formula	symmetry	system	functional	remark	result	expt.
BaSrCaFeO6	P4/nmm	-	PET-OMat-S (machine-learned potential)	-	highest phonon frequency at q = 0 for the cell used in the calculation 646.3 cm⁻¹; ΔE relative to the F-43m configuration -5.360 meV/atom	-
Co2Ta	Fd-3m	under biaxial strain of +1.5% in the (001) plane	PBEsol	-	DOS near EF (about ±0.2 eV) 1.412 states/eV per atom; spin polarization near EF -19.17 %; maximum local spin moment 0.336 μ_B; E(ε) − E(0) 7.400 meV/atom; mean in-plane stress σ∥ (positive = tensile) 6.302 GPa	-
Al7Ti	Fm-3m	+2% equibiaxial strain in (001), other strain components zero	HSE06	-	DOS near EF (about ±0.2 eV) 0.564 states/eV per atom; E(ε) − E(0) 7.498 meV/atom; mean in-plane stress σ∥ (positive = tensile) 3.744 GPa	-
C6N12O16	P21/c	at 3 GPa	PET-OMAD-S+D3(BJ) (machine-learned potential)	-	cell volume per atom 10 Å³ per atom	C6N12O16 (P21/c) at ambient pressure: volume = 12.14 Å³/atom (298 K, diffraction)
PdZn3Au10W2	Amm2	-	r2SCAN	-	cell volume per atom 16 Å³ per atom	-
IrCo3Ag4Te8	R-3m	under biaxial strain of -1% in the (0001) plane	PBEsol	-	DOS near EF (about ±0.4 eV) 0.446 states/eV per atom; E(ε) − E(0) 1.600 meV/atom; mean in-plane stress σ∥ (positive = tensile) -1.012 GPa	-
GaRh3	Fm-3m	-	LDA	-	DOS near EF (about ±0.2 eV) 2.025 states/eV per atom; mean Fermi velocity ⟨vF⟩ 1.611 10⁵ m/s; maximum local spin moment 0.001 μ_B	-
NiCr2B2	Immm	-	WC	-	DOS near EF (about ±0.2 eV) 0.577 states/eV per atom	-
iron(II) carbodiimide (FeCN2)	Cmcm	-	PBEsol	-	DOS near EF (about ±0.4 eV) 0.618 states/eV per atom; maximum local spin moment 3.152 μ_B	-
corundum-type V2O3	R-3c	+0.5% biaxial strain in the (11-20) plane	r2SCAN	-	a 4.991 Å; c 14.11 Å; volumetric mass density 4.938 g/cm^3; average nearest-neighbor distance ⟨dNN⟩ 1.968 Å; min. V–1NN distance 1.967 Å; longest V–neighbour distance in the first coordination sphere 2.074 Å	V2O3 (R-3c): a = 4.952, c = 14.002 Å (diffraction at ambient pressure); unstrained V2O3 (corundum, R-3c): density = 4.87 g/cm³ (given as specific gravity)
SnNaSb	P63mc	-	r2SCAN	-	cell volume per atom 32 Å³ per atom	-
Ge3Sn4	C2/m	-	TM	doubtful: it includes the strain energy of another functional's geometry	ΔE (vs. P-3m1 phase) 9.41 meV/atom	-